DFT results

DFT (PBE) gives Eu2O2Br (I4/mmm) an E_form of -2.7 eV per atom.

r2SCAN meta-GGA gives MoCrO4 (C2/m) a magnetic moment per atom of 0.0 μB per atom.

HSE06 hybrid DFT predicts that LiCuSe (F-43m) has a computed E_gap of 1.8 eV.

r2SCAN meta-GGA gives PrTl3Te4 (R-3m) an E_form of -0.7 eV per atom.

r2SCAN+U gives U5O13 (Pbam) an energy of the lowest non-ferromagnetic order relative to the ferromagnetic state of -12 meV per magnetic atom.

r2SCAN meta-GGA predicts that Cu2SiTe3 (Cc) has a V/N of 26 Å3/atom.

DFT (PBE) gives RhV3B4 (Pmmm) a calculated density of 6.67 g/cm^3, an energy relative to competing phases of 47 meV atom⁻¹, an E_coh per atom of 6.56 eV per atom and a N(EF) of 0.78 per eV per atom.

r2SCAN+U gives manganese sesquioxide (R-3) a maximum local moment m_max of 3.46 μB, a spontaneous magnetization of 1.76 T, a magnitude of the spin polarization at the Fermi level of 100 % and an energy of the lowest non-ferromagnetic order relative to the ferromagnetic state of 20 meV per magnetic atom. When Mn2O3 (Pbca) is measured, the ordered moment is 3.1 μB (for Mn, 2 K, neutron powder diffraction).

r2SCAN+rVV10 predicts that β-titanium tribromide has a computed E_gap of 0.6 eV.

r2SCAN+U gives ferrous fluoride (I-42d) a maximum local moment m_max of 3.36 μB, a spontaneous magnetization of 0.00 T and an energy of the lowest non-ferromagnetic order relative to the ferromagnetic state of -18.8 meV per magnetic atom. When FeF2 (amorphous) is measured, the saturation moment per atom is 1.3 μB (film, approximate; saturated at high field, below 21 K, magnetization). When FeF2 (rutile, P42/mnm) is measured, the ordered moment is 4.05 μB (powder, for Fe, neutron diffraction).

r2SCAN meta-GGA predicts that HfMnO3 (Pnma) has a maximum local moment m_max of 4.11 μB, a spontaneous magnetization of 0.00 T and an energy of the lowest non-ferromagnetic order relative to the ferromagnetic state of -25 meV per magnetic atom.

r2SCAN meta-GGA gives Ba2NiSnO6 (Fm-3m) a V/N of 13 Å3/atom.

r2SCAN+U predicts that WVBa2O6 (Fm-3m) has a computed E_gap of 0.8 eV.

r2SCAN linear response, Monte Carlo gives RuCrSr2O6 (Cmc2_1) (transition: Curie) a TC (linear response) of 637 K.

r2SCAN+D4 gives LiOH·H2O (Cm) an E_form of -1.3 eV per atom. As measured, LiOH(H2O) (C2/m) has a formation enthalpy of -788.01 kJ/mol (298.15 K).

r2SCAN meta-GGA gives NiMn2Sr2Sb4 (P4mm) a magnetic moment per atom of 0.0 μB per atom.

r2SCAN+rVV10 predicts that Fe2NBr (Pna2_1) has a calculated density of 5.16 g/cm^3 and an E_coh per atom of 4.20 eV per atom.

r2SCAN meta-GGA predicts that Sn2CsBS6 (P1) has an E_form of -0.7 eV per atom.

r2SCAN meta-GGA gives AuPd2NiFe4 (P4/mmm) a maximum local moment m_max of 3.15 μB, a spontaneous magnetization of 1.49 T, a magnitude of the spin polarization at the Fermi level of 55 % and an energy of the lowest non-ferromagnetic order relative to the ferromagnetic state of 104 meV per magnetic atom.

HSE06 hybrid DFT gives Mn2OSe (P-4m2) a computed E_gap of 1.2 eV.

r2SCAN meta-GGA gives Ge2SeS (R3m) a r2SCAN electronic dielectric constant of 21.87.

DFT (PBE) gives Rb2KYF6 (Fm-3m) a computed E_gap of 6.0 eV.

r2SCAN+rVV10 predicts that PdCuBa2O4 (C2/m) has an E_form of -1.9 eV per atom.

r2SCAN meta-GGA gives AgNaAs (Cmcm) an E_form of -0.2 eV per atom.

rev-vdW-DF2 predicts that Tl4RbBr5 (Immm) has an E_form of -1.0 eV per atom.

r2SCAN+rVV10 gives NbSiN3 (P3m1) an E_form of -1.0 eV per atom.

r2SCAN+U gives strontium copper tungstate (I4/m) a calculated density of 6.93 g/cm^3.

rev-vdW-DF2 predicts that HSi2O3Br (P1) has a magnetic moment per atom of 0.0 μB per atom.

r2SCAN+D4 gives GaGe2Br4Cl3 (P-1) a computed E_gap of 3.5 eV.

DFT (PBE) gives silver(I) telluride (P2_12_12_1) an E_form of -0.1 eV per atom. In the lab, Ag2Te (monoclinic, P21/c) shows a formation enthalpy of -36 kJ/mol (298 K).

r2SCAN+rVV10 gives Li4Na2S3 (I4/mmm) an E_form of -1.4 eV per atom.

r2SCAN+U predicts that Fe9NbO16 (P21) has an E_form of -1.8 eV per atom.